Computed values

Experiment gives RbCdBr3 (Pnma) a formation enthalpy of -727 kJ/mol, or -1.507 eV per atom (by solution calorimetry). r²SCAN predicts that rubidium cadmium bromide (RbCdBr3) in No. 221 has a ΔH_f of -1.53 eV/atom.